First-principles data

ordered SrZr0.5Ti0.5O3 (Fm-3m) (-1% axial strain in the [001] direction) was studied in r2SCAN, where its calculated density equals 5.239 g/cc, its mean nearest-neighbor separation equals 2.138 Å, its shortest Ti–neighbor distance in the first coordination shell equals 1.934 Å, its maximum distance from Ti to its first-shell neighbors equals 1.961 Å and its average Poisson strain equals 0.215 %.
MoAu7 (Im-3m) was studied in PBE, where its calculated density equals 16.94 g/cc, its mean nearest-neighbor separation equals 2.863 Å, its cell parameter a equals 6.612 Å and its Mo-site bond length averaged over the 8 nearest neighbours equals 2.863 Å.
Within PBE, ZrAl (Pm-3m) is found to have a calculated density of 5.061 g/cc, a mean nearest-neighbor separation of 2.931 Å, a cell parameter a of 3.385 Å and an Al-site bond length averaged over the 8 nearest neighbours of 2.931 Å. Measurements on ZrAl (Cmcm) find a density of 5.02 g/cm³ (X-ray density, Guinier X-ray diffraction).
Ti2CSn MAX phase (P63/mmc) was studied in PBEsol, where its calculated density equals 6.465 g/cc, its mean nearest-neighbor separation equals 2.325 Å, its cell parameter a equals 3.139 Å, its unit-cell parameter c equals 13.64 Å and its C-site bond length averaged over the 6 nearest neighbours equals 2.122 Å. When it is measured, the density is 6.36 g/cm³ (211 MAX phase, theoretical density from lattice parameters) and a = 3.164, c = 13.69 Å (211 MAX phase, hexagonal, powder, 300 K, synchrotron XRD).